Calculated properties

| Formula | Symmetry | System | experimental value | Functional | Volume [Å³/atom] |
|---|---|---|---|---|---|
| orthorhombic BeZnBr4 | I222 | - | - | HSE06+D3 | 30.5 |
| Ga3Al3P2Sb4 | P3m1 | +0.75% uniaxial strain along [11-20] | - | DFT-HSE06 | 26.2 |
| Cs4Cd2SeS3 | Cm | - | - | MACE-MPA-0 (machine-learned potential) | 37.1 |
| trigonal Cd3Sb2 | P-3m1 | - | - | SCAN | 26.7 |
| tetragonal LaCuGa2Al4 | P4/mmm | - | - | r2SCAN+SOC | 18.5 |
| wurtzite BP | P63mc | - | BP (F-43m): volume = 11.68 Å³/atom (diffraction) | PET-OMat-S+D3(BJ) (machine-learned potential) | 11.4 |
| Pt2CuIn | I4/mmm | - | - | DFT-r2SCAN | 15.4 |
| tetragonal Ta2VC2Si | I4mm | - | - | DFT-HSE06 | 12.8 |
| tetragonal RuIn3 | P42/mnm | -1% biaxial strain parallel to (110) | - | PET-OMAD-S+D3(BJ) (machine-learned potential) | 21.0 |
| MgCuAl | Imma | at 10 GPa | - | DFT-r2SCAN | 14.2 |
| orthorhombic VPd | Pmma | - | - | rev-vdW-DF2 | 14.1 |
| tetragonal Hf2Pt3 | I4/mmm | - | - | OFR2 | 17.3 |
| rhombohedral Zr6AlC | R-3 | - | - | DFT (LDA) | 19.2 |
| tetragonal VRh3Ga2 | P4/mmm | - | - | HSEsol | 13.1 |
| fluorite CeO2 | - | - | volume = 13.19 Å³/atom (295 K, diffraction) | PET-OMat-S+D3(BJ) (machine-learned potential) | 13.4 |
| orthorhombic Ga4N3As | Pmm2 | - | - | HSEsol | 13.3 |
| orthorhombic AgCuHfSe3 | Cmcm | - | - | DFT-PBEsol | 19.8 |
| tetragonal Ta3Cr2 | I4/mmm | - | - | DFT-PBEsol | 15.0 |
| SrHfPt2 | P4/mmm | - | - | DFT-HSE06 | 21.6 |
| rhombohedral Pb3Ge5 | R3m | - | - | vdW-DF-C09 | 28.6 |
| monoclinic SiO2 | P21 | at 16 gigapascals | SiO2 (P3121) at ambient pressure: volume = 12.62 Å³/atom (diffraction) | DFT-PBEsol | 10.7 |
| tetragonal TiCu3Zn4 | P4/mmm | - | - | DFT-HSE06 | 13.7 |
| trigonal Ag2CuAl3 | P-3m1 | - | - | DFT-PBEsol | 15.1 |
| tetragonal HfTaNb2Ge2 | I4mm | - | - | r2SCAN+SOC | 17.6 |
| orthorhombic NbTiMo4 | Cmm2 | - | - | SevenNet-l3i5 (machine-learned potential) | 16.2 |
| rhombohedral InGa6P7 | R3m | at 2 gigapascals | - | PET-OMAD-S (machine-learned potential) | 20.3 |
| MgAg2SnSe4 | I-42m | -0.5% biaxial strain in the (100) plane | - | AM05 | 27.0 |
| tetragonal MoPd3Zn2 | P4/mmm | - | - | DFT-PBEsol | 14.0 |
| rhombohedral TlYTe2 | R3m | - | - | r2SCAN+rVV10 | 34.6 |
| Pb2CdS3 | Immm | +4.5% biaxial strain in the (001) plane | - | optB88-vdW | 26.3 |
| ScTe | P63/mmc | at 3 GPa | ScTe (P63/mmc) at ambient pressure: volume = 24.71 Å³/atom (293 K, diffraction) | DFT-PBEsol | 23.4 |
| Sr2Fe2OS2Cl2 | I4/mmm | -1% uniaxial strain along [001] | - | MACE-MPA-0 (machine-learned potential) | 20.7 |